Simulation summary

PbTaF₇ in P2₁/m, #11
functional: PBE0
remark: without LO-TO splitting
highest Γ-point phonon frequency: 662 cm⁻¹

chalcopyrite BeSnAs₂
functional: r2SCAN
remark: without LO-TO splitting
highest Γ-point phonon frequency: 516 cm⁻¹

Ba3Ga4O9 in P-1
functional: r2SCAN0
remark: without LO-TO splitting
highest Γ-point phonon frequency: 789 cm⁻¹

Bi₃In₅S₁₂ in P-1, #2
functional: HSE06
remark: without LO-TO splitting
highest Γ-point phonon frequency: 342 cm⁻¹

X2-Sc2SiO5 in C2/c
functional: r2SCANh
remark: without LO-TO splitting
highest Γ-point phonon frequency: 1030 cm⁻¹

Mg₃Nb₂O₈ in I4₁/a, #88
functional: r2SCAN
remark: without LO-TO splitting
highest Γ-point phonon frequency: 859 cm⁻¹

Ca₂Sn₃O₈ in C2/m, #12
functional: r2SCANh
remark: without LO-TO splitting
highest Γ-point phonon frequency: 643 cm⁻¹

Rb₂As₃ in Fmmm, #69
functional: HSE06
remark: without LO-TO splitting
highest Γ-point phonon frequency: 295 cm⁻¹

CaLu₂O₄ in Cmcm, #63
functional: PBE0
remark: without LO-TO splitting
highest Γ-point phonon frequency: 624 cm⁻¹

Rb₂CdSnO₄ in I-4, #82
functional: r2SCAN
remark: without LO-TO splitting
highest Γ-point phonon frequency: 679 cm⁻¹

Cu₂O (red copper oxide) in Pn-3m, #224
functional: HSE06
remark: without LO-TO splitting
highest Γ-point phonon frequency: 627 cm⁻¹
measured: highest zone-centre phonon = 605 cm⁻¹ (cuprite, single crystal, infrared reflectance with Kramers-Kronig transformation)

CaGa₂S₄ (calcium gallium sulfide) in Fddd, #70
functional: r2SCANh
remark: without LO-TO splitting
highest Γ-point phonon frequency: 418 cm⁻¹